Calculated properties

compound  space group  case  method  remark  result  measured
Au3CuSn4  P2/m  -1.6% biaxial strain in the (010) plane  DFT (PBE)  -  DOS near E_F (about ±0.2 eV) 0.345 states/eV per atom; E(ε) − E(0) 3.596 meV/atom; avg. in-plane stress (+ = tension) -1.615 GPa  -
GaB₂As₃  P3m1, No. 156  -  DFT (PBEsol)  -  D_calc 5.329 g/cm3; mean NN distance 2.125 Å; a-axis lattice constant 3.572 Å; lattice parameter c 17.83 Å; mean bond length between the B site and its 4 nearest neighbours 2.138 Å  -
lead aluminum tantalum oxide (Pb₂AlTaO₆)  P4/mmm, No. 123  -  DFT (r2SCAN)  -  formation energy from the elements -2.50 eV atom⁻¹  -
SnGe₇S₂Se₆  Pm, No. 6  +1.6% equibiaxial strain in (001)  PBE0@PBE  -  calculated lowest direct bandgap 1.885 eV  -
Ge₂Sb₂S₅  Cm, No. 8  -  DFT (r2SCAN)  -  D_calc 4.071 g/cm3; mean NN distance 2.453 Å; a-axis lattice constant 12.65 Å; cell length b 5.482 Å; lattice parameter c 8.943 Å; conventional unit-cell parameter β 133.8 deg  -
lead hafnium titanium oxide (Pb₂HfTiO₆)  P4mm, No. 99  -  DFT (PBE)  -  calculated E_g 2.54 eV  -
silver tungsten oxide (AgW₂O₆)  Fm-3m, No. 225  -  WC  doubtful: it includes the strain energy of another functional's geometry  formation energy from the elements -1.83 eV atom⁻¹  -
TaNb5  P2/m  -  PW91  -  cell volume per atom 18.2 Å3/atom  -
Ir2PtCuAl8  C222  -  MACE-MPA-0 (machine-learned potential)  -  incompressibility 145 GPa  -
ScHf2NbO8  Cmm2  -  DFT-LDA  -  cell volume per atom 11.8 Å3/atom  -
tin carbide (SnC₃)  P-4m2, No. 115  -  TPSS  -  calculated E_g 0.00 eV  -
CoMn  R-3m  -  revPBE  doubtful  cell volume per atom 10.8 Å3/atom  -
tantalum vanadium carbide (Ta₃VC₄)  Pmmm, No. 47  -  DFT-LDA  -  cell volume per atom 10.3 Å3/atom  -
HfSi3O8  Immm  -  DFT (PBEsol)  -  formation energy from the elements -2.87 eV atom⁻¹  -
lithium copper oxide (LiCu₃O₈)  Amm2, No. 38  -  DFT (PBEsol)  -  cell volume per atom 10.6 Å3/atom  -
Mo₂SSeTe₂  P3m1, No. 156  -2% equibiaxial strain in (0001)  rev-vdW-DF2  doubtful: the gap is so narrow that the bands may be crossed or inverted  calculated lowest direct bandgap 0.439 eV  -
W4TaN5  I4/m  at 3 GPa  DFT (PBEsol)  -  cell volume per atom 10.3 Å3/atom  -
TaNb3W4Mo4  Cm  +1.5% uniaxial strain along [100]  DFT (PBE)  -  a-axis lattice constant 9.249 Å; cell length b 6.407 Å; lattice parameter c 7.147 Å; D_calc 13.09 g/cm3; mean NN distance 2.731 Å; distance from tantalum to the closest atom in its first coordination shell 2.793 Å  -
gallium phosphide  P6₃mc, No. 186  lattice parameters set to GaAs values  hybrid DFT (HSE06)  -  calculated E_g 1.22 eV  GaP (wurtzite, P63mc): band gap 2.13 eV (nanostructure, 4 K)
CoCuAl2  R3m  +3% biaxial strain in the (10-10) plane  DFT (PBE)  -  lattice parameter c 25.44 Å; D_calc 5.290 g/cm3; mean NN distance 2.527 Å; distance from aluminum to the closest atom in its first coordination shell 2.461 Å; d_max from Al to its first coordination shell 2.951 Å; ε_⊥ (normal to the (10-10) plane) -2.991 %  -
tantalum niobium phosphide (TaNbP₂)  Imm2, No. 44  Imm2 site ordering, fraction of unlike pairs = 50%  DFT (r2SCAN)  -  a-axis lattice constant 3.323 Å; cell length b 3.334 Å; lattice parameter c 34.32 Å; D_calc 8.798 g/cm3; mean NN distance 2.532 Å  -
barium calcium zirconium oxide (BaCaZr₂O₆)  I-42m, No. 121  lattice parameters set to BaCaTi₂O₆ values  r2SCANh  -  calculated lowest direct bandgap 5.623 eV  -
Cd₄S₃Te  P3m1, No. 156  under biaxial strain of -3.6% in the (0001) plane, other dimensions fixed  PET-MAD-S 1.6 (machine-learned potential)  -  E(ε) − E(0) 28.71 meV/atom; avg. in-plane stress (+ = tension) -4.980 GPa  -
Ga5InN6  P3m1  -1% biaxial strain in the (0001) plane  DFT (PBE)  -  calculated lowest direct bandgap 0.686 eV  -